Calculated properties

Crystal	Symmetry	System	Functional	Remark	Volume [Å³ per atom]	expt.
tetragonal niobium(III) nitride	I4$_{1}$md	-	DFT-r2SCAN	-	10.9	NbN (Fm-3m): volume 10.52 Å³/atom (diffraction)
tetragonal Tl$_{3}$In$_{3}$LuMg	P$\bar{4}$m2	biaxially strained by +0.5% in the (001) plane	DFT-PBE	-	26.8	-
rhombohedral Ba$_{3}$AsPO$_{8}$	R3m	-	PET-OMat-S (machine-learned potential)	-	16.0	-
trigonal Ba$_{3}$SiS	P3m1	at p = 2 GPa	PET-MAD-S 1.6 (machine-learned potential)	-	35.0	-
trigonal AlFe$_{2}$Tb	P$\bar{3}$m1	-	DFT-PBE	-	16.5	-
rutile VO2	P42/mnm	-	DFT (LDA)	-	9.3	volume 9.77 Å³/atom (diffraction)
trigonal cadmium germanium nitride	P3m1	biaxially strained by +2% in the (0001) plane	DFT-PBE	-	14.4	-
rhombohedral MnV$_{3}$NbTa	R3m	biaxially strained by -1% in the (0001) plane	DFT-PBE	-	14.5	-
alpha-lithium metaaluminate	-	-	LDA+U	-	7.8	LiAlO2 (P41212): volume 10.43 Å³/atom (345 K, diffraction)
monoclinic GaLiCs$_{2}$H$_{4}$F$_{2}$	C2/m	-	DFT-PBEsol	-	15.8	-
rhombohedral iron palladium	R$\bar{3}$m	biaxially strained by -2% in the (0001) plane	MACE-MPA-0 (machine-learned potential)	-	13.7	-
InAl2P2As	P3m1	-	optB88-vdW	-	23.4	-
α-dilithium oxide	-	biaxially strained by +1.6% in the (111) plane	DFT-PBEsol	-	8.2	unstrained Li2O (Fm-3m): volume 8.22 Å³/atom (diffraction)
WGeO4	I-4m2	-	PET-OMAD-S (machine-learned potential)	-	13.8	-
GaAlO3	R-3	-	DFT-PBEsol	-	9.1	-
Ba3Ti2SnO9	P4/mmm	at 8 GPa	rigid-ion Morse (force field)	-	12.7	-
orthorhombic GeSc$_{2}$Te$_{4}$	F222	-	DFT (LDA)	-	27.3	-
tetragonal AlZr$_{2}$	I4/mcm	biaxially strained by +0.5% in the (001) plane	EAM (force field)	doubtful: it relaxed to a cell whose proportions differ from the given one's by over 8%	21.4	-
monoclinic ordered W$_{0.75}$Mo$_{0.25}$	C2/m	atomic ordering with R$\bar{3}$m symmetry	PW91	-	16.1	-
orthorhombic Sn$_{2}$YKO$_{6}$	Amm2	-	DFT-PBEsol	-	13.3	-
trigonal Al$_{3}$NiPt	P3m1	biaxially strained by +2% in the (0001) plane	DFT-PBE	-	15.6	-
zinc-blende ZnS	F$\bar{4}$3m	-	PBEsol+D3(BJ)	-	18.6	volume 19.84 Å³/atom (diffraction)
fluorite-type copper dialuminide	-	-	PW91	-	16.2	CuAl2 (I4/mcm): volume 14.96 Å³/atom (diffraction)
RuPt2Ni	P4/mmm	-2.4% uniaxial strain along [110]	DFT-PBEsol	-	13.3	-
SD-Li$_{2}$PNO$_{2}$	-	-	SevenNet-0 (machine-learned potential)	-	9.9	-
fcc elemental iron	-	-	DFT-PBE	not the ground state	10.5	volume 11.58 Å³/atom (diffraction)
trigonal BiCuAuAg	P3m1	-	DFT-PBEsol	-	19.1	-
rhombohedral MnPbAs$_{2}$	R3m	at p = 4 GPa	PET-OMat-S (machine-learned potential)	-	23.0	-
tetragonal germanium oxide	-	-	LAK	-	9.5	volume 9.26 Å³/atom (diffraction)
B3 zinc monoxide	-	-	CHGNet 0.3.0 (machine-learned potential)	-	12.4	ZnO (P63mc): volume 11.80 Å³/atom (diffraction)
IrNi7Si8	Cm	at 2 GPa	GFN1-xTB (tight binding)	doubtful: it relaxed to a cell whose proportions differ from the given one's by over 8%	13.8	-
orthorhombic Ni$_{2}$CoHf$_{3}$P$_{3}$	Amm2	-	DFT-PBE	-	14.0	-